## GaAlTeSe in P3m1, neutral interstitial lithium, simulation box of 48 atoms
r²SCAN+D3(BJ)-ATM results
theoretical width of the largest electronic gap close to EF: 0.875 eV
theoretical E_gap (HOMO-LUMO): 0.000 eV

## Ba3Ag5 in Cmcm
GGA-PBEsol results
lowest optical phonon frequency at Γ (imaginary shown as negative): 25.67 cm-1

## BaIr8P4 in I4/m, (1 1 0) surface, 14.6 Å thick
HSEsol results
workfunction: 5.30 eV

## HfSn3S4Se4 in P1, Te substituting for S (site 1 of 3), 1 in 12
SCAN+rVV10 results
remark: doubtful: it includes the strain energy of another functional's geometry
ΔE_sub: 1.12 eV

## Cu3Nb2O8 in P-1
HSE06 hybrid DFT results
remark: not the ground state
largest local spin magnetic moment μ_spin: 0.761 μ_B
expt.: ordered moment = 0.69 μB (triclinic, polar helicoidal magnetic phase, powder, for Cu, 1.6 K)

## TiCu4ZnAl2 in P4/mmm, neutral copper vacancy, simulation box of 32 atoms
vdW-DF2 results
density of states within about 0.4 eV of the Fermi energy: 0.438 states/eV per atom

## Al3BN2P2 in P-4m2, neutral nitrogen vacancy, simulation box of 64 atoms
r²SCAN+D3(BJ) results
remark: doubtful: the result may have an error that comes from the set-up or the analysis
largest local spin magnetic moment μ_spin: 0.067 μ_B

## RhPt2Ge4 in C2/m, (0 1 0) surface, 5.0 Å thick
WC results
density of states within about 0.2 eV of the Fermi energy: 0.476 states/eV per atom

## MgZr3Ti2 in P4/mmm, neutral magnesium vacancy, relative to the pure elements, supercell of 24 atoms
r²SCAN+SOC results
remark: doubtful: it includes the strain energy of another functional's geometry
energy of formation: 1.88 eV

## TiTaW4 in Cmmm
HSE06 hybrid DFT results
density of states within about 0.4 eV of the Fermi energy: 0.588 states/eV per atom

## AgCrO3F in C2/m, N substituting for O (1-fold site), 8.33% N
rVV10 results
net spin magnetic moment per cell: 1 μ_B
largest local spin magnetic moment μ_spin: 0.282 μ_B

## ScZr2N3 in P-3m1, (10-10) surface, 5.5 Å film
r2SCAN meta-GGA results
workfunction: 3.98 eV

## HfTa2NbC4 in R3m
PET-OMAD-S (machine-learned potential) results
Voigt–Reuss–Hill shear modulus: 161.7 GPa
polycrystalline Young's modulus (Hill): 406.7 GPa
elastic stiffness c11: 484.2 GPa
elastic stiffness c12: 157.0 GPa
elastic stiffness c13: 199.0 GPa
elastic stiffness c33: 436.7 GPa

## AuAg6Zn2 in C2/m, (1 1 0) surface, 11.4 Å thick
HSE06 hybrid DFT results
workfunction: 4.06 eV

## SrCrMn2F8 in Cmmm
HSE06 hybrid DFT results
remark: not the ground state
theoretical band gap: 2.85 eV

## LaFI2 in P63/mmc, two-dimensional crystal, 4 layers thick
rev-vdW-DF2 results
ionisation energy: 6.56 eV